DFT results

M06-SX gives RbAlO2 (I-42d) an atomic volume of 15.5 Å^3/atom. As measured, RbAlO2 (Fd-3m) has a volume of 15.47 Å³/atom (diffraction). r2SCAN gives LiZrPtIn (F-43m) (-1% biaxial strain in the (001) plane) a mass per unit volume of 9.921 g cm⁻³, an average nearest-neighbor distance of 2.810 Å, a shortest In–neighbor distance in the first coordination shell of 2.810 Å, a largest In–ligand distance in the first coordination shell of 2.810 Å and an ε⊥ (normal to the (001) plane) of 1.145 %. LAK predicts that TaVSi2Sb2 (P4mm) has a computed band gap of 0.00 eV. rVV10 gives ottemannite Sn2S3 (-1.5% biaxial strain in the (001) plane) (remark: without LO-TO splitting) a highest optical phonon frequency at Γ of 296 1/cm. HSE06 gives VAs2 (C2/m) a computed band gap of 0.00 eV. PBEsol predicts that Ag2ScInS4 (I-4) has a conduction-band effective mass of 0.35 m_e. PBEsol gives Y2ScInN4 (Cmmm) (at 7.5 GPa) an atomic volume of 12.7 Å^3/atom. r2SCAN predicts that Co3N (P6322) (+0.75% uniaxial strain along [0001]) has a mean lateral strain ε_lat of -0.267 %. PBEsol gives BeCdSeTe (Pmm2) (+1.5% uniaxial strain along [001]) (remark: doubtful) an ε∞ (isotropic average) of 7.993 and a long-wavelength refractive index n∞ averaged over polarisation directions of 2.827. HSE06+BSE predicts that Ag2AlF5 (Immm) has a binding energy of the first direct exciton of 1.544 eV and an E_opt (first bright exciton) of 2.833 eV. HSE06 predicts that Zr3SiC (Pm-3m) has a density of states within about 0.2 eV of the Fermi energy of 0.600 states/eV per atom. r2SCAN predicts that Ir2Ni (Immm) has a bulk modulus of 329 GPa. PET-OMat-S (machine-learned potential) gives Ba2MgCdZn2Se6 (C2/m) (remark: without LO-TO splitting) a highest optical phonon frequency at Γ of 223 1/cm. PBEsol+DMFT predicts that AuCuBr6 (R-3) has a largest persistent d-electron local moment in the paramagnet of 0.002 Bohr magnetons and an instantaneous d-shell moment (maximum over sites) of 0.240 Bohr magnetons. PBEsol gives Ti2TaMo3 (Cmm2) (remark: without LO-TO splitting) a highest optical phonon frequency at Γ of 244 1/cm. HSE06 gives Hf2Nb2CN3 (P4mm) a computed band gap of 0.00 eV. HSE12s gives Cu3Au-type NiPt3 (remark: doubtful; without LO-TO splitting) a highest optical phonon frequency at Γ of 208 1/cm. WC gives Sc2Te3 (C2/c) (remark: doubtful: it includes the strain energy of another functional's geometry) a formation enthalpy of -1.19 eV atom⁻¹. MS-B86bl gives Mn2FeSn (F-43m) a computed band gap of 0.00 eV. HSE06 gives NaLa2AgTe4 (P2/m) a ⟨d⟩ from the Ag site to its 6 NNs of 3.181 Å. PBEsol predicts that FePb2 (Fmmm) has a formation enthalpy of 0.30 eV atom⁻¹. r2SCAN gives Ta4ZrTi3Si4 (C2/m) a density of states within about 0.4 eV of the Fermi energy of 0.577 states/eV per atom, a maximum phonon frequency at Γ (simulation cell) of 429.4 1/cm and an E_mix (ref. TaTiSi and TaZrSi, both I4/mmm) of 9.865 meV/atom. PET-MAD-S 1.6+D3(BJ) (machine-learned potential) gives MgCdSSe (Pmm2) (+1.6% biaxial strain in the (010) plane) an orientation-averaged phonon thermal conductivity at 300 K of 9.610 W/m·K and an orientation-averaged phonon thermal conductivity at 300 K for isotopically pure material of 10.03 W/m·K. HSE06 predicts that MnNiCu (I4mm) has a spin polarisation near the Fermi level of -23.81 % and a maximum local spin moment of 4.162 Bohr magnetons.